Calculated properties

Within r2SCAN, the (101) facet of Ga(OH)2F [P21/c, #14] is found to have an E_vac − E_VBM of 8.5 eV.
beta-tin selenide was studied in r²SCAN+rVV10, where its cell volume per atom equals 26 Å3/atom. As measured, SnSe (Fm-3m) has a volume of 27.27 Å³/atom (diffraction).
Within r2SCAN, Ac2NiPdIn [Amm2, #38] is found to have a compression modulus of 61 GPa.
AgMoO2(AsO4) [Pna21, #33] was studied in r²SCAN+rVV10, where its compression modulus equals 55 GPa.
Within r²SCAN+rVV10, ordered ZnTe0.5Se0.5 [R3m, #160] is found to have a formation enthalpy of -0.7 eV/atom.
Ag2HgGeTe3Se [Cm, #8] was studied in r²SCAN+rVV10, where its rigidity modulus equals 12 GPa and its Young's modulus E equals 32 GPa.
Cd2SnO4 (cadmium stannate) [Pbca, #61] was studied in r2SCAN, where its magnetization M equals 0.0 μB/atom.
Ti3N4 [Cmmm] was studied in r2SCAN, where its crystal density equals 4.52 g/cm³, its formation energy with respect to competing phases equals 202 meV atom⁻¹, its cohesive energy equals 6.25 eV/atom and its DOS at E_F equals 0.18 per eV per atom.
metamunirite (sodium metavanadate) was studied in r2SCAN, where its cell volume per atom equals 14 Å3/atom. Experimentally, it has a volume of 13.85 Å³/atom (diffraction).
Ge3Ir2Te3 [R-3] was studied in r²SCAN+rVV10, where its formation energy with respect to competing phases equals 36 meV atom⁻¹.
NaPb3SnV3O12 [P-3] was studied in HSE06, where its calculated bandgap energy equals 3.1 eV.
The (001) surface of Hf4Pt2In5 [P2/m] was studied in r2SCAN, where its specific surface energy equals 1.2 J/m2.
The (001) facet of Cd7(BF4)2S6 [P-4, #81] was studied in r²SCAN+rVV10 (remark: the crystal distorts in a learned potential), where its semi-local DFT ionization potential (IP) equals 9.99 eV and its electron affinity E_ea calculated with a semilocal XC functional equals 8.19 eV.
Within r2SCAN, Ca2Al2O5 (dicalcium aluminate) [Pbam, #55] is found to have a crystal density of 3.63 g/cm³, a formation energy with respect to competing phases of 66 meV atom⁻¹ and a cohesive energy of 6.08 eV/atom. In experiments on Ca2Al2O5 (orthorhombic, Ima2), the density is 3480 kg/m³ (prepared at 2500 MPa, X-ray density).
Ti3V2Si3 [P63/mcm, #193] was studied in r2SCAN, where its rigidity modulus equals 109 GPa and its Young's modulus E equals 267 GPa.
Within r²SCAN+U, W7PoO24 [P-1, #2] is found to have a formation energy of a surface O vacancy of -0.17 eV.